With AM05, we obtain for Ni2SiO4 in Fd-3m a cell volume per atom of 9.2 A^3/atom. In experiments on Ni2SiO4 (Fd-3m), the volume is 9.30 Å³/atom (296 K, diffraction). With HSE06+D3, we obtain for In1 K1 Se2 in C2/c, monoclinic (remark: it relaxed far from the starting structure) a cell volume per atom of 29.6 A^3/atom. Experimentally, In1 K1 Se2 (C2/c) has a volume of 31.17 Å³/atom (diffraction). With vdW-DF3-opt2, we obtain for marcasite-type ruthenium diantimonide a cell volume per atom of 21.5 A^3/atom. In experiments on it, the volume is 21.05 Å³/atom (diffraction). Calculations on HfAg in P4/nmm with vdW-DF-cx yield a cell volume per atom of 18.8 A^3/atom. With BLYP, we obtain for Hg3AsS4Br in P63mc (remark: it relaxed far from the starting structure) a cell volume per atom of 56.5 A^3/atom. With MS2, we obtain for MgNi3C in Pm-3m a cell volume per atom of 10.8 A^3/atom. Calculations on CsNbB2O6 in Pmn21 with r2SCAN0 yield a cell volume per atom of 14.6 A^3/atom. In experiments on CsNbB2O6 (Pmn21), the volume is 14.58 Å³/atom (diffraction). Calculations on K2NiF4-type distrontium ruthenate with r2SCAN0 yield a cell volume per atom of 13.5 A^3/atom. When it is measured, the volume is 13.60 Å³/atom (diffraction).